DFT results

hybrid DFT (HSE06) predicts that LuPb2SbO6 [C2/m] has a computed widest gap in the density of states around EF of 3.444 eV and a computed energy gap between occupied and unoccupied states of 3.444 eV.

In the lab, undoped AgGaTe2 (chalcopyrite, I-42d) shows a band gap of 1.35 eV. DFT (r2SCAN) predicts that Zr substituting for Ag in AgGaTe2 [I-42d] (1 in 8) (remark: doubtful: the moment doesn't fit the electron count, so bands are partly filled on this k-mesh) has a computed widest gap in the density of states around EF of 0.404 eV and a computed energy gap between occupied and unoccupied states of 0.000 eV.

revPBE0 predicts that Te substituting for S (Te_{S}) (5-fold site) in MnSbS2Cl [Pnma, No. 62] (1 in 16) (remark: not the ground state) has a computed widest gap in the density of states around EF of 2.623 eV, a computed energy gap between occupied and unoccupied states of 2.623 eV, a net spin magnetisation per cell of 40 μ_B and a maximum atom-resolved spin moment of 4.599 μ_B.

Experimentally, undoped InN (zincblende, F-43m) has a band gap of 0.61 eV (direct). HISS predicts that F substituting for N (F_{N}) in InN [F-43m, No. 216] (1 in 16) has a computed widest gap in the density of states around EF of 0.834 eV and a computed energy gap between occupied and unoccupied states of 0.256 eV.

Measurements on undoped AlF3 (R-3c) find a band gap of 11.0 eV (approximate value). HISS predicts that Ga substituting for Al (Ga_{Al}) in cubic AlF3 (1 in 16) has a computed widest gap in the density of states around EF of 11.08 eV and a computed energy gap between occupied and unoccupied states of 11.08 eV.

DD-RSH-CAM predicts that Br substituting for N (Br_{N}) (site 1 of 2) in orthorhombic ZnSiN2 [Pna2_1, No. 33] (6.25% Br) (remark: doubtful: the cells may differ in a second way, such as a distortion that only some of them made, so their differences needn't come from the stated change) has a computed widest gap in the density of states around EF of 2.744 eV and a computed energy gap between occupied and unoccupied states of 2.412 eV.

hybrid DFT (HSE06) predicts that a neutral Sn self-interstitial (Sn_{i}) in Pb4SnS4Se [C2/m, No. 12] (30-atom cell) has a computed widest gap in the density of states around EF of 0.245 eV and a computed energy gap between occupied and unoccupied states of 0.245 eV.

hybrid DFT (HSE06) gives Al6C3N2 [R-3m] a computed widest gap in the density of states around EF of 0.441 eV and a computed energy gap between occupied and unoccupied states of 0.441 eV.

In experiments on undoped In2Ge2O7 (C2/m), the band gap is 4.43 eV. DFT (r2SCAN) gives Si substituting for Ge in In2Ge2O7 [Fd-3m] (1 in 8) a computed widest gap in the density of states around EF of 2.056 eV and a computed energy gap between occupied and unoccupied states of 2.056 eV.

DD-RSH-CAM gives Ga substituting for Zn (Ga_{Zn}) in BaZnP2O7 [P-1, No. 2] (1 in 4) a computed widest gap in the density of states around EF of 4.266 eV, a computed energy gap between occupied and unoccupied states of 3.801 eV, a net spin magnetisation per cell of 1 μ_B and a maximum atom-resolved spin moment of 0.263 μ_B.

DFT-PBEsol gives Li substituting for Zn (site 1 of 5) in Mg3Zn5Se4Te4 [Pm] (1 in 10) a computed widest gap in the density of states around EF of 1.067 eV and a computed energy gap between occupied and unoccupied states of 0.000 eV.

MS0 gives Pb2Cd2S3Te [Pm] a computed widest gap in the density of states around EF of 1.265 eV and a computed energy gap between occupied and unoccupied states of 1.265 eV.

hybrid DFT (HSE06) gives I substituting for Br (I_{Br}) (2-fold site) in Rb2NaScBr6 [I4/m, No. 87] (1 in 30) a computed widest gap in the density of states around EF of 4.462 eV and a computed energy gap between occupied and unoccupied states of 4.462 eV.

vdW-DF-cx predicts that Te substituting for Br (Te_{Br}) (site 2 of 5) in CsHf2Br9 [P2/c, No. 13] (1 in 36) (remark: doubtful) has a computed widest gap in the density of states around EF of 1.636 eV.

When undoped Sr2SnO4 (Cmce) is measured, the optical gap is 4.6 eV (roughly, at an unstated temperature, by optical absorption). hybrid DFT (HSE06) predicts that Y substituting for Sr (Y_{Sr}) in Sr2SnO4 [Cmce, No. 64] (1 in 8) has a computed widest gap in the density of states around EF of 3.921 eV and a computed energy gap between occupied and unoccupied states of 0.000 eV.

r2SCAN+rVV10 predicts that a neutral missing Sn atom (v_{Sn}) in Pb3SnS4 [P2_1/m, No. 11] (32-atom cell) has a computed widest gap in the density of states around EF of 0.338 eV and a computed energy gap between occupied and unoccupied states of 0.338 eV.

hybrid DFT (HSE06) gives Se substituting for Cl (18-fold site) in Ba7F12Cl2 [P-6] (1 in 4) a computed widest gap in the density of states around EF of 4.199 eV, a computed energy gap between occupied and unoccupied states of 1.646 eV, a net spin magnetisation per cell of 1 μ_B and a maximum atom-resolved spin moment of 0.518 μ_B.

Measurements on Cu2ZnSnSe4 (kesterite, I-4) find a band gap of 1.0 eV (approximate value). HSEsol gives Cu2ZnSnSe4 [I-42m, No. 121] (remark: doubtful) a computed widest gap in the density of states around EF of 0.694 eV.

Experimentally, Ag2CdSiS4 (Pmn21) has a band gap of 2.56 eV (powder, diffuse reflectance). HISS gives wurtz-stannite Ag2CdSiS4 a computed widest gap in the density of states around EF of 2.742 eV and a computed energy gap between occupied and unoccupied states of 2.742 eV.

DFT-PBEsol gives P substituting for O (P_{O}) (1-fold site) in RbInW2O8 [P-3m1, No. 164] (12.5% P) a computed widest gap in the density of states around EF of 2.130 eV and a computed energy gap between occupied and unoccupied states of 0.000 eV.

DD-PBE0 gives a neutral Cu-on-Sn antisite in CuSn2GaO4 [C2/m] (32-atom cell) a computed widest gap in the density of states around EF of 0.928 eV, a computed energy gap between occupied and unoccupied states of 0.780 eV, a net spin magnetisation per cell of 1 μ_B and a maximum atom-resolved spin moment of 0.620 μ_B.

hybrid DFT (HSE06) gives Fr2TlAlF6 [Fm-3m] a computed widest gap in the density of states around EF of 6.784 eV and a computed energy gap between occupied and unoccupied states of 6.784 eV.

In the lab, undoped LaAlO3 (R-3c) shows a band gap of 5.6 eV (single crystal, optical measurement). DFT (r2SCAN) gives W substituting for Al (W_{Al}) in rhombohedral LaAlO3 [R-3c, No. 167] (1 in 8) a computed widest gap in the density of states around EF of 2.945 eV and a computed energy gap between occupied and unoccupied states of 1.459 eV.

hybrid DFT (HSE06) predicts that a neutral missing S atom (v_{S}) (site 2 of 3) in a sheet of Sb2S3 (30-atom cell) has a computed widest gap in the density of states around EF of 1.289 eV and a computed energy gap between occupied and unoccupied states of 1.289 eV.

Experimentally, undoped AgInS2 (chalcopyrite, I-42d) has a band gap of 1.9 eV (direct, at unspecified low temperature, electroreflectance). hybrid DFT (HSE06) gives Cd substituting for Ag (Cd_{Ag}) in tetragonal AgInS2 (1 in 8) a computed widest gap in the density of states around EF of 1.267 eV and a computed energy gap between occupied and unoccupied states of 0.000 eV.

r2SCAN+D4 predicts that Sb substituting for Te (site 3 of 4) in CsTe4 [P21/c] (1 in 32) has a computed widest gap in the density of states around EF of 0.576 eV and a computed energy gap between occupied and unoccupied states of 0.000 eV.

hybrid DFT (HSE06) predicts that a neutral Se-on-Te antisite defect (Se_{Te}) (site 1 of 3) in Cd6S2SeTe3 [P3m1, No. 156] (36-atom cell) has a computed widest gap in the density of states around EF of 0.936 eV and a computed energy gap between occupied and unoccupied states of 0.936 eV.

In experiments on MgMoO4 (C2/m), the optical gap is 4.97 eV (the energy at which the edge's Urbach tails converge, from 100 to 500 K, by optical absorption, on a single crystal). DFT (LDA) gives Sn substituting for Mg (Sn_{Mg}) (site 2 of 2) in beta-MgMoO4 [C2/m, No. 12] (1 in 8) a computed widest gap in the density of states around EF of 2.598 eV and a computed energy gap between occupied and unoccupied states of 2.598 eV.

hybrid DFT (HSE06) gives a neutral missing N atom (v_{N}) (site 2 of 2) in orthorhombic BeSiN2 [Pna2_1, No. 33] (32-atom cell) a computed widest gap in the density of states around EF of 2.951 eV, a computed energy gap between occupied and unoccupied states of 1.323 eV, a net spin magnetisation per cell of 1 μ_B and a maximum atom-resolved spin moment of 0.084 μ_B.

DD-r2SCANH predicts that a neutral missing O atom (v_{O}) (4-fold site) in CaSn2O5 [Cmcm, No. 63] (48-atom cell) (remark: doubtful) has a computed widest gap in the density of states around EF of 2.353 eV.

SCAN+rVV10 gives Se substituting for S (Se_{S}) (site 5 of 6) in NaP2SbS6 [P2_1, No. 4] (1 in 24) a computed widest gap in the density of states around EF of 2.396 eV and a computed energy gap between occupied and unoccupied states of 2.396 eV.

DD-RSH-CAM predicts that W2Mo2S7Te [Pm, No. 6] has a computed widest gap in the density of states around EF of 1.134 eV and a computed energy gap between occupied and unoccupied states of 1.134 eV.